In experiments on C14H14N4O6 (P-1), a = 3.671, b = 7.603, c = 12.478 Å (single crystal, 100 K, single-crystal X-ray diffraction, on the paper's own axes). At the r2SCAN+D3(BJ) level, C$_{14}$H$_{14}$N$_{4}$O$_{6}$ (P$\bar{1}$) (at p = 3 GPa) shows a lattice parameter a of 3.390 angstrom, a cell parameter along the b axis of 7.251 angstrom, a unit cell dimension c of 12.18 angstrom, a calculated density of 1.882 g/cc, a nearest-neighbor distance averaged over all atoms of 1.131 angstrom and a minimum first-shell distance around H of 1.017 angstrom. At the DFT (PBEsol) level, In2Si7 (P-31m) shows a cell volume per atom of 17.5 Å³/atom.